Simulation summary

CdPdSi (#69) was studied in AM05, where its DOS within ~0.2 eV of E$_F$ equals 0.334 states/eV per atom.

A two-dimensional crystal of MoTe$_2$ (molybdenum ditelluride) (uniaxial strain ε$_{xx}$ = +4.8%, x ∥ shortest lattice vector) was studied in DFT (LDA), where its frequency of the lowest Γ-point optical mode (negative values denote imaginary frequencies) equals 118.1 cm-1.

Within DFT-PBE, HfTiSi2 (Pmc21) (remark: doubtful: it includes the strain energy of another functional's geometry) is found to have a formation enthalpy of -0.8 eV atom⁻¹.

Within DFT-PBEsol, RbSnBr3 (Pm-3m) (remark: doubtful: the gap is so narrow that the bands may be inverted) is found to have a CBM effective mass of 0.06 m₀.

Pt$_3$Mo$_2$ (#164) was studied in vdW-DF-C09, where its DOS within ~0.2 eV of E$_F$ equals 1.260 states/eV per atom.

Within vdW-DF-cx, In$_4$ZnMgO$_8$ (#216) (at the lattice parameters of CdZnIn$_4$O$_8$) is found to have a computed direct band gap of 1.232 eV.

AlGa$_4$P$_5$ (#160) was studied in GFN1-xTB (tight binding), where its average volume per atom equals 22 Å³/atom.

Sn$_3$Ag$_5$Au$_4$ (#156) was studied in DFT-PBE, where its DOS within ~0.4 eV of E$_F$ equals 0.240 states/eV per atom.

AgLi$_3$O$_3$ (#136) was studied in SevenNet-0 (machine-learned potential), where its average volume per atom equals 11 Å³/atom.

Within PET-OMat-S (machine-learned potential), CuBa$_2$B$_6$O$_{12}$ (#148) is found to have a frequency of the lowest Γ-point optical mode (negative values denote imaginary frequencies) of -124.8 cm-1.

Ti$_2$PbSrO$_6$ (#225) (+2% biaxial (001) strain at constant perpendicular cell length) was studied in DFT-PBEsol, where its computed energy gap equals 1.8 eV. Experimentally, Pb0.5Sr0.5TiO3 (alloy) has an optical gap of 3.55 eV (film).

NiRu (#123) (uniaxially strained by -1.5% along [100]) was studied in DFT (LDA), where its computed energy gap equals 0.0 eV.

NiCrP$_2$ (#164) was studied in PET-OMat-S (machine-learned potential), where its Voigt–Reuss–Hill shear modulus equals 70.98 GPa, its Young's modulus (Voigt–Reuss–Hill average) equals 185.4 GPa, its single-crystal elastic constant C11 equals 198.4 GPa, its single-crystal elastic constant C12 equals 128.2 GPa, its single-crystal elastic constant C13 equals 129.8 GPa and its single-crystal elastic constant C33 equals 283.3 GPa.

Within GFN1-xTB (tight binding), SnSi$_3$C$_2$Ge$_2$ (#35) (at 2.5 GPa) is found to have an average volume per atom of 16 Å³/atom.

Within DFT-PBEsol, NbTi$_7$ (#229) is found to have a DOS within ~0.2 eV of E$_F$ of 2.163 states/eV per atom.

Sn$_3$AgAu (#5) (uniaxially strained by +3% along [100]) was studied in DFT-r2SCAN, where its DOS within ~0.2 eV of E$_F$ equals 0.383 states/eV per atom and its uniaxial stress (+ tensile, − compressive) equals 0.584 GPa.

Within DFT-PBE, Cs2PbHgBr6 (P4/mmm) (at 3 GPa) (remark: doubtful) is found to have a DOS within ~0.2 eV of E$_F$ of 0.050 states/eV per atom.

A two-dimensional crystal of SnS$_2$ (tin disulfide) was studied in DFT-PBE, where its ⟨d$_{NN}$⟩ equals 2.598 Å, its vertical distance between the top and bottom atoms equals 2.958 Å, its cell length a equals 3.699 Å and its average of the 6 shortest interatomic distances from the Sn site equals 2.598 Å.

Within DFT-PBEsol, anti-Ruddlesden-Popper Ca$_4$Sb$_2$O (#139) (+0.8% equibiaxial strain in (001)) is found to have a computed energy gap of 0.8 eV.

fcc tantalum was studied in DFT-PBE, where its average volume per atom equals 19 Å³/atom. In the lab, Ta (P-421m) shows a volume of 18.41 Å³/atom (diffraction).

Within LDA (VWN), VZr$_2$TiSi$_4$ (#25) is found to have a computed energy gap of 0.0 eV.

Ta$_6$CN$_2$ (#149) (uniaxially strained by +2.4% along [0001]) was studied in PET-OMAD-S (machine-learned potential), where its average volume per atom equals 13 Å³/atom.

Within DFT-PBE, CrW3C2N2 (Fmm2) (+2.4% biaxial strain in the (001) plane, other dimensions held) is found to have a DOS within ~0.2 eV of E$_F$ of 0.432 states/eV per atom, a strain energy of 32.62 meV per atom and a mean in-plane stress σ$_∥$ (positive = tensile) of 20.73 GPa.

Within DFT-PBEsol, a sheet of MoReSe4 (remark: doubtful: it includes the strain energy of another functional's geometry) is found to have a formation enthalpy of -0.4 eV atom⁻¹.